Calculated properties

Task: estimate the OFR2 result for Y₂AgZn₄Ga₃ (space group P-4m2, no. 115) (remark: doubtful: it includes the strain energy of another functional's geometry).
Answer: formation energy -0.43 eV per atom

Q: What does DFT (r2SCAN) give for Cd₅MgSe₄Te₂ (space group P3m1, no. 156) (+1.6% uniaxial strain along [11-20])?
A: The volume is 30.6 Å³ per atom.

Q: What does DFT (LDA) give for Mn₂PtAl₃ (space group Pmmm, no. 47) (spins 90° spiral) (remark: doubtful: it includes the strain energy of another functional's geometry)?
A: The energy relative to the parallel start is 1.985 meV per Mn atom.

Task: estimate the DFT (r2SCAN) result for BaLiSeF (space group P4/nmm, no. 129).
Answer: volume 21.5 Å³ per atom

Task: estimate the rVV10 result for C₇H₁₀O₅ (space group P2₁, no. 4) (remark: without LO-TO splitting).
Answer: highest zone-center phonon 3176 cm⁻¹

Task: estimate the hybrid DFT (HSE06) result for CaZnCdSO₆ (space group R3, no. 146) (remark: doubtful: the cells may differ in a second way, such as a distortion that only some of them made, so their differences needn't come from the stated change).
Answer: onset of strong absorption (10 per μm) 5.755 eV

Task: estimate the DFT (r2SCAN) result for Fe₂Co₅ (space group R-3m, no. 166) (on the lattice of Ru2Co5).
Answer: calculated band gap 0.00 eV

Task: estimate the DFT (LDA) result for Ti₂Ru₄Ni₂Al₃Si (space group I4mm, no. 107) (-3% biaxial strain in the (001) plane).
Answer: density of states within about 0.4 eV of the Fermi level 0.492 states/eV per atom

Task: estimate the MACE-MPA-0 (machine-learned potential) result for V₅Ge (space group P-62m, no. 189).
Answer: formation energy -0.03 eV per atom

Q: What does r2SCAN+rVV10 give for GeIn₄STe₆ (space group P-3m1, no. 164) (-3% biaxial strain in the (0001) plane)?
A: The lattice constant a is 4.061 Å, the lattice constant c is 23.96 Å, the density is 6.452 g/cm³, the mean distance to the nearest neighbour is 2.855 Å, the shortest distance from Ge to its first shell of neighbours is 2.913 Å and the longest distance from Ge to its first shell of neighbours is 2.913 Å.

Task: estimate the TPSS result for PtAg₃ (space group Pm-3m, no. 221) (at 12 GPa) (remark: doubtful: the k-mesh, or the interpolation on it, may be too coarse).
Answer: density of states within about 0.2 eV of the Fermi level 0.298 states/eV per atom and mean Fermi velocity 8.220 10⁵ m/s

Q: What does DFT (r2SCAN) give for RbAg3I6 (space group Cmmm)?
A: The volume is 38.0 Å³ per atom.

Q: What does r2SCAN-L give for NiZn₇ (space group Fm-3m, no. 225) (-1.2% biaxial strain in the (111) plane)?
A: The density of states within about 0.2 eV of the Fermi level is 0.257 states/eV per atom.

Task: estimate the DFT-PBEsol result for LuPo (space group Fm-3m, no. 225).
Answer: density of states within about 0.2 eV of the Fermi level 0.676 states/eV per atom and mean Fermi velocity 6.868 10⁵ m/s

Task: estimate the SevenNet-0 (machine-learned potential) result for ZnZrF₆ (space group P-31c, no. 163).
Answer: bulk modulus 26 GPa

As measured, unstrained WB (I41/amd) has a volume of 10.27 Å³/atom (diffraction).
Q: What does N12 give for CrB-type WB (-1.2% biaxial strain in the (001) plane)?
A: The volume is 10.3 Å³ per atom.